{"compound": "cubic VSi", "space_group": "P213", "method": "HSE", "lowest zone-center optical phonon frequency (negative if imaginary) [cm^-1]": 163.8}
{"compound": "tetragonal GaRh2Ti", "space_group": "P4/mmm", "method": "r²SCAN", "density of states within about 0.2 eV of the Fermi energy [states/eV per atom]": 0.594, "average Fermi velocity [10⁵ m/s]": 4.191, "polarization-averaged intraband plasma energy [eV]": 5.000, "Drude ħω_p (ab-plane component) [eV]": 4.261, "ωp ∥ c [eV]": 6.219, "orientationally averaged ρλ figure of merit [10⁻¹⁶ Ω m²]": 10.73}
{"compound": "orthorhombic SnSi5", "space_group": "Imm2", "system": "-4.5% axial strain in the [001] direction", "method": "PET-OMAD-S (machine-learned potential)", "total energy per atom referenced to zero strain [meV/atom]": 10.02, "uniaxial stress (tension positive) [GPa]": -2.982}
{"compound": "monoclinic VTiS4", "space_group": "P2/m", "method": "PBEsol+SOC", "density of states within about 0.4 eV of the Fermi energy [states/eV per atom]": 0.553, "maximum local spin moment [μ_B]": 0.743, "maximum absolute m_orb over all atomic sites [μ_B]": 0.014}
{"compound": "orthorhombic Co4La2AsP3", "space_group": "Amm2", "method": "PBEsol+SOC", "density of states within about 0.2 eV of the Fermi energy [states/eV per atom]": 0.682, "maximum local spin moment [μ_B]": 0.594, "maximum absolute m_orb over all atomic sites [μ_B]": 0.026}
{"compound": "trigonal AlGa3PAs3", "space_group": "P3m1", "system": "+1% biaxial strain parallel to (0001)", "method": "PET-OMat-S+D3(BJ) (machine-learned potential)", "total energy per atom referenced to zero strain [meV/atom]": 2.284, "mean in-plane stress (negative in compression) [GPa]": 1.620}
{"compound": "tetragonal Ga2ZnSe4", "space_group": "P-42m", "method": "HISS", "cell volume per atom [A^3/atom]": 24}
{"compound": "In5P4Sb", "space_group": "Imm2", "system": "-1.2% biaxial strain in the (100) plane", "method": "GFN1-xTB (tight binding)", "total energy per atom referenced to zero strain [meV/atom]": 2.418, "mean in-plane stress (negative in compression) [GPa]": -1.158}
{"compound": "Ca2MgN2", "space_group": "C2/m", "system": "+0.5% biaxial strain in the (001) plane", "method": "r²SCAN", "lowest zone-center optical phonon frequency (negative if imaginary) [cm^-1]": 146.4}
{"compound": "tetragonal MgCa2F6", "space_group": "I4/mmm", "method": "OFR2", "average electron effective mass [m_e]": 0.60}
{"compound": "rhombohedral HgCd4Se5", "space_group": "R3m", "system": "8 GPa", "method": "PBEsol0+SOC", "computed bandgap [eV]": 1.6}
{"compound": "rhombohedral Ga7N2P2As3", "space_group": "R3m", "method": "GGA-PBEsol", "lowest zone-center optical phonon frequency (negative if imaginary) [cm^-1]": 37.47}
{"compound": "orthorhombic GaZn2CuBa", "space_group": "Imm2", "method": "GGA-PBEsol", "remark": "without LO-TO splitting", "top zone-centre optical mode [cm^-1]": 200}
{"compound": "B2 AuLi", "system": "1:1 superlattice", "method": "AM05", "cell volume per atom [A^3/atom]": 14}
{"compound": "K3NaS4O10", "space_group": "Pm", "method": "r²SCAN", "lowest zone-center optical phonon frequency (negative if imaginary) [cm^-1]": -46.96, "orientationally averaged electronic relative permittivity εr,∞": 2.452, "directionally averaged long-wavelength refractive index": 1.566}
{"compound": "delafossite CoPdO2", "measured": "highest zone-centre phonon 730 cm⁻¹ (delafossite, single crystal)", "method": "r²SCAN", "remark": "without LO-TO splitting", "top zone-centre optical mode [cm^-1]": 714}